Simulation summary

## PtNi5Si3 in Amm2, No. 38
AM05 results
remark: doubtful: it relaxed to a cell whose proportions differ from the given one's by over 8%
atomic volume: 11.3 Å^3/atom

## AlGaN2 in Pmn21
PBE results
atomic volume: 11.2 Å^3/atom

## GaNaGe2O6 in C2/c, No. 15
MACE-MPA-0 (machine-learned potential) results
atomic volume: 12.0 Å^3/atom
experimental value: volume = 11.46 Å³/atom (293 K, diffraction)

## NbTe4 in P4/mcc, No. 124
PBE results
atomic volume: 30.1 Å^3/atom
experimental value: volume = 28.88 Å³/atom (diffraction)

## VTaMgO6 in Amm2, No. 38
r2SCAN results
atomic volume: 15.6 Å^3/atom

## Na6AsPS4Se4 in P1, No. 1
PBEsol results
atomic volume: 22.6 Å^3/atom

## WMoO6 in Amm2
WC results
atomic volume: 14.0 Å^3/atom

## NbTaLi2O6 in R-3, No. 148
PBEsol results
atomic volume: 10.6 Å^3/atom

## K3Cs in Fm-3m, No. 225
SCAN results
atomic volume: 84.5 Å^3/atom

## SiSn in Cm, No. 8
PET-OMat-S (machine-learned potential) results
atomic volume: 27.8 Å^3/atom

## CrCl3 in P3_212, No. 153
rev-vdW-DF2 results
atomic volume: 23.6 Å^3/atom
experimental value: volume = 22.60 Å³/atom (diffraction)

## cubic TiBaO3 in Pm-3m, No. 221
r2SCAN results
atomic volume: 12.8 Å^3/atom
experimental value: volume = 13.14 Å³/atom (298 K, diffraction)